DFT results

Compound	Symmetry	System	experiment	Functional	Remark	E_form [eV atom⁻¹]
Mg3NiF8	P2/m	-	-	PBEsol	-	-3.09
Al4As2PSb	Pm	-	-	PBEsol	-	-0.35
PtNi2Al3 intermetallic	Cmmm	-	-	PBEsol	-	-0.75
Nb2MoWS4Se4	Pm	-	-	rev-vdW-DF2	-	-0.94
ordered Mg0.5Zn0.5O	P3m1	-	-	optB86b-vdW	doubtful: it includes the strain energy of another functional's geometry	-2.23
Mg2SnSiN4	Pc	-	-	PBEsol	-	-0.81
WTiNbVO8	Pm	-	-	PBEsol	-	-2.56
TaPbSeS	P31m	-	-	LDA	-	-0.87
TaWGe2Si2	C2/m	-	-	r2SCAN	doubtful: it includes the strain energy of another functional's geometry	-0.14
zirconium cobalt indium antimonide Zr6CoInSb	P-62m	-	-	LDA	doubtful: it includes the strain energy of another functional's geometry	-0.47
rock salt zirconium nitride	-	-	formation enthalpy = -88 kcal/mol (rock-salt, 298 K)	LDA	-	-2.27
In2Al8P5Sb5	Cm	-	-	MACE-MPA-0 (machine-learned potential)	-	-0.30
Sr3CaZn2W2O12	P1	-	-	LDA	-	-2.85
GaBNP	R3m	-	-	PET-OMAD-S+D3(BJ) (machine-learned potential)	-	-0.54
lithium nitride hydride (Li4NH)	I41/a	-	-	PBEsol	-	-0.43
InGaSb2	C222	-	-	r2SCAN	doubtful: it includes the strain energy of another functional's geometry	0.04
Ti2Ni2GeSi	Pmn21	-	-	revPBE	doubtful: it includes the strain energy of another functional's geometry	-0.72
In2Al2P3As	Cm	-	-	vdW-DF-cx	doubtful: it includes the strain energy of another functional's geometry	-0.36
iron titanium sulfide FeTi2S4	C2/m	-	-	RPBE	doubtful: it includes the strain energy of another functional's geometry	-0.93
Cs2CdF4	I4/mmm	-	-	LDA	doubtful: it includes the strain energy of another functional's geometry	-2.66
ordered Hf0.5Zr0.5S2	C2/m	-	-	optB88-vdW	-	-1.87
L10 PtPd	-	-	-	PBE	doubtful: it includes the strain energy of another functional's geometry	0.00
ordered Ge0.5Si0.5O2	Cmmm	-	-	PBE+D3	doubtful: it includes the strain energy of another functional's geometry	-2.16
thallium tin fluoride Tl2SnF6	P-3m1	-	-	LDA	doubtful: it includes the strain energy of another functional's geometry	-2.35
MoW3Se2Te6	-	2D sheet	-	MACE-MPA-0 (machine-learned potential)	-	-0.23
NbRu3Al2 intermetallic	Cmmm	-	-	PBEsol	-	-0.62
ZrTiNO	R3m	-	-	SevenNet-0 (machine-learned potential)	-	-2.03
hexagonal potassium antimonide	-	-	formation enthalpy = -188 kJ/mol (hexagonal DO18, 298 K)	PBEsol	-	-0.41
Fe2AsI	P4mm	-	-	r2SCAN+rVV10	doubtful: it includes the strain energy of another functional's geometry	0.02
ordered NiS0.5Se0.5	P4mm	-	-	rev-vdW-DF2	-	-0.30
B2 AlRu	-	-	formation enthalpy = -124.1 kJ/mol, or -0.6431 eV/atom (powder, direct synthesis calorimetry)	r2SCAN	doubtful: it includes the strain energy of another functional's geometry	-0.72
ordered Cd0.75Hg0.25Te	Cm	-	-	PBEsol	-	-0.31